Ni3TaSi5 (space group Imm2) was studied in DFT-r2SCAN, where its volume per atom equals 13.8 Å³ per atom.
AlScY2N4 (space group I-4m2) was studied in DFT-PBEsol, where its volume per atom equals 12.3 Å³ per atom.
Pt9Zr2Mg (space group P4/mmm) (ε_biax = +1% in the (110) plane) was studied in DFT-HSE06, where its volume per atom equals 15.9 Å³ per atom.
Within DFT-PBEsol, Ta2Ti3Zr3N2 (space group Fmmm) is found to have a volume per atom of 15.8 Å³ per atom.
Al2SeSCl2 (space group Pm) was studied in PBEsol+D3(BJ), where its volume per atom equals 23.2 Å³ per atom.
Within PBEsol+D3(BJ), K5NaP2 (space group P3m1) is found to have a volume per atom of 30.4 Å³ per atom.
ZnCu2Sc3 (space group P4/mmm) was studied in SG4, where its volume per atom equals 17.2 Å³ per atom.
PtO2 (space group Pa-3) (+2.4% biaxial strain in the (111) plane) was studied in mBEEF, where its volume per atom equals 10.2 Å³ per atom.
Within DFT-PBEsol, Ag4Mg2Sr (space group I4/mmm) (+1% axial strain in the [110] direction) is found to have a volume per atom of 20.7 Å³ per atom.
Fe2NaSb2 (space group I4/mmm) (-0.8% axial strain in the [100] direction) was studied in PET-OMat-S (machine-learned potential), where its volume per atom equals 21.2 Å³ per atom.
Within DFT (LDA), SnAg4 (space group R-3m) is found to have a volume per atom of 17.8 Å³ per atom.
Within DFT-HSE06, Ni8Li3ZnGe4 (space group I4/mmm) is found to have a volume per atom of 11.8 Å³ per atom.
Within HSE06+D3, C16H10ZnN4O2 (space group P-1) (at 4 GPa) is found to have a volume per atom of 8.5 Å³ per atom.
Within DFT-HSE06, BiSnCu2In (space group C2/m) is found to have a volume per atom of 22.1 Å³ per atom.
Within DFT-r2SCAN, SnCr (space group P213) (remark: not the ground state; doubtful) is found to have a volume per atom of 19.6 Å³ per atom.
Within MACE-MPA-0 (machine-learned potential), B5PAs3Sb (space group R3m) (ε_biax = +0.5% in the (0001) plane) is found to have a volume per atom of 14.4 Å³ per atom.
Within DFT-PBEsol, LiNaK4B2P4 (space group Cm) is found to have a volume per atom of 25.2 Å³ per atom.
Within DFT-PBEsol, Ca2SnTe3 (space group P-3m1) is found to have a volume per atom of 31.5 Å³ per atom.
Within rev-vdW-DF2, Sn4GeSSe9 (space group Cm) is found to have a volume per atom of 25.3 Å³ per atom.
YMgAl4 (space group F-43m) was studied in DFT-r2SCAN, where its volume per atom equals 19.4 Å³ per atom.
Within HSE06+D3(BJ), C5H5Cl3GaN (space group P21/c) is found to have a volume per atom of 14.7 Å³ per atom. When it is measured, the volume is 14.96 Å³/atom (123 K, diffraction).
USb2 (space group P4/nmm) was studied in DFT-HSE06, where its volume per atom equals 27.5 Å³ per atom. Experimentally, it has a volume of 26.59 Å³/atom (diffraction).
Mg6MnAs2 (space group P-62m) was studied in TPSS, where its volume per atom equals 20.2 Å³ per atom.
AgGaTe2 (space group R3m) was studied in DFT-PBEsol, where its volume per atom equals 30.4 Å³ per atom. Measurements on AgGaTe2 (I-42d) find a volume of 29.51 Å³/atom (diffraction).
Ag3Cd (space group P63/mmc) (ε_biax = +1.5% in the (0001) plane) was studied in CHGNet 0.3.0 (machine-learned potential), where its volume per atom equals 18.9 Å³ per atom.
Within DFT-r2SCAN, half-Heusler PbPtZr is found to have a volume per atom of 22.5 Å³ per atom.
Within DFT-PBEsol, Ni7AlGe2 (space group I4/mmm) (+0.75% biaxial strain in the (001) plane) is found to have a volume per atom of 12.2 Å³ per atom.
InSbF6 (space group C2/m) was studied in DFT-r2SCAN, where its volume per atom equals 17.7 Å³ per atom.
Within r2SCAN+SOC, BeCaNH (space group P3m1) is found to have a volume per atom of 10.2 Å³ per atom.
Hf2BiAs (space group R-3m) was studied in DFT-HSE06, where its volume per atom equals 22.6 Å³ per atom.
HfAuSiAs (space group P4/nmm) was studied in MACE-MPA-0 (machine-learned potential), where its volume per atom equals 17.7 Å³ per atom.
Within SevenNet-0 (machine-learned potential), Fe4Ti3Mg (space group R-3m) is found to have a volume per atom of 13.2 Å³ per atom.